[r²SCAN] Al1 Co2 Ga1 Hf2 Ir2 in P-4m2, -2.4% biaxial strain in (001), no Poisson relaxation (remark: doubtful): magnetization M = 0.25 μ_B/atom
[HSE] FrRb2Ag3Sb2 in R-3m: E_f = -0.40 eV/atom
[r²SCAN] Ag1 In3 Ni1 Rh1 in Amm2, (001)-plane biaxial strain: -1%: electronic density of states near the Fermi level (within about 0.2 eV) = 0.401 states/eV per atom, mean in-plane stress σ∥ (positive = tensile) = -2.038 GPa
[r²SCAN] TiTa2Al2 in P4/mbm, on the lattice of TiMo2Al2: average nearest-neighbor distance = 2.522 Å, ⟨d⟩ from the Ta site to its 6 NNs = 2.625 Å
[rev-vdW-DF2] As1 Se1 in Cmc2_1, under 4.5 GPa: electronic density of states near the Fermi level (within about 0.4 eV) = 0.384 states/eV per atom
[GGA-PBEsol] Co2Pd3Fe in Pmm2, -1% uniaxial strain along [001]: magnetization M = 1.27 μ_B/atom
[GGA-PBEsol] scheelite-type BaWO4 in I4_1/a, (100)-plane biaxial strain: -1%: E_strained − E_unstrained = 1.004 meV per atom, mean in-plane stress σ∥ (positive = tensile) = -0.730 GPa
[r²SCAN] Nb3 Ta2 in I4/mmm, in the Ta2Mo3 lattice: electronic density of states near the Fermi level (within about 0.2 eV) = 1.276 states/eV per atom, Hill shear modulus = 55.43 GPa, aggregate Young's modulus Y (VRH) = 155.1 GPa, second-order elastic constant C11 = 354.7 GPa, second-order elastic constant C12 = 203.9 GPa, second-order elastic constant C13 = 207.6 GPa
[r²SCAN] Ca4 Cu4 S1 Se4 Te1 in P-1: directionally averaged hole effective mass (harmonic mean) = 0.412 m_e
[HSE12] Hf1 Mn1 Sb2 in P-3m1: magnetization M = 1.18 μ_B/atom
[MACE-MPA-0 (machine-learned potential)] NiAu2 in C2/m: min. optical phonon freq. at Γ (imag. as negative) = 60.27 cm⁻¹
[LAK] C1 Sc2 in P-3m1: electronic density of states near the Fermi level (within about 0.2 eV) = 0.658 states/eV per atom, average band velocity magnitude at EF = 2.290 10⁵ m/s
[HSE] CaLa2Ag6 in P6/mmm: electronic density of states near the Fermi level (within about 0.2 eV) = 0.629 states/eV per atom
[r²SCAN] La4 Mo1 Sb1 Se2 in P2/m: electronic density of states near the Fermi level (within about 0.2 eV) = 0.430 states/eV per atom, spin polarisation of the electronic states near the Fermi level = -55.39 %, highest spin magnetic moment among all atomic sites = 0.968 μB
[rev-vdW-DF2] Hf1 Pd1 S6 Zr1 in P1, (010)-plane biaxial strain: +1%: V/N = 20.0 A^3/atom
[GGA-PBEsol] Co8 Ge4 Li3 Zn1 in I4/mmm: lattice parameter along the a axis = 5.672 Å, unit-cell parameter c = 11.02 Å, ρ_calc = 7.942 g cm⁻³, average nearest-neighbor distance = 2.404 Å
[LDA (VWN)] HfMnPt2 in P4/mmm: electronic density of states near the Fermi level (within about 0.2 eV) = 0.590 states/eV per atom, average band velocity magnitude at EF = 3.833 10⁵ m/s, spin polarisation of the electronic states near the Fermi level = -69.71 %, highest spin magnetic moment among all atomic sites = 2.843 μB
[GGA-PBEsol] Cd1 In4 P4 S1 in R3m, (0001)-plane biaxial strain: +1%: directionally averaged hole effective mass (harmonic mean) = 0.130 m_e, E_strained − E_unstrained = 1.959 meV per atom, mean in-plane stress σ∥ (positive = tensile) = 1.281 GPa
[r²SCAN] HfPdSi in Pnma: lattice parameter along the a axis = 6.563 Å, unit-cell parameter b = 3.870 Å, unit-cell parameter c = 7.554 Å, ρ_calc = 10.84 g cm⁻³, average nearest-neighbor distance = 2.561 Å, min. Pd–1NN distance = 2.479 Å; vs lab value: a = 6.57, b = 3.874, c = 7.565 Å (diffraction, on the paper's own axes)
[BLYP] Fe1 Mo2 Pt9 in P4/mmm (remark: doubtful: it includes the strain energy of another functional's geometry): E_f = -0.12 eV/atom
[LDA] Ga3Al2P4Sb in R3m, -0.75% biaxial strain in the (11-20) plane (remark: doubtful: the gap is so narrow that the bands may be crossed or inverted): calculated electronic band gap = 0.02 eV
[r²SCAN] Bi2 Sb1 Sc6 Te3 in C2/m: min. Bi–1NN distance = 2.961 Å, longest Bi–neighbour distance in the first coordination sphere = 2.965 Å
[r²SCAN+D3(BJ)] In1 S3 Sn1 in C2/m: V/N = 24.6 A^3/atom
[r²SCAN] SrAg2GeS3Se in P2: electron effective mass = 0.27 m_e
[HSE] Bi1 La4 Te3 in Cmmm: electronic density of states near the Fermi level (within about 0.2 eV) = 0.461 states/eV per atom
[HSE] Fe1 Ga3 in P4_2/mnm, uniaxial strain ε = +0.75% along [100]: V/N = 15.5 A^3/atom; vs lab value: unstrained Fe1 Ga3 (P42/mnm): volume = 16.07 Å³/atom (diffraction)
[HSE] Sc1 V2 in P6/mmm: calculated electronic band gap = 0.00 eV
[HSE] FeRuN4 in P21212: electronic density of states near the Fermi level (within about 0.4 eV) = 0.175 states/eV per atom
[GGA-PBEsol] LaCo in P63/mmc, -1% biaxial strain in the (0001) plane (remark: doubtful): magnetization M = 0.25 μ_B/atom
[r²SCAN] Pb3 S2 Se2 Sn1 in Pmm2, uniaxial strain ε = +0.5% along [100]: V/N = 27.8 A^3/atom
[HSE] Li2CaY3S6 in C2/m: calculated electronic band gap = 0.00 eV
[GGA-PBEsol] Cd1 Cu2 La2 Zn1 in P-3m1: V/N = 21.5 A^3/atom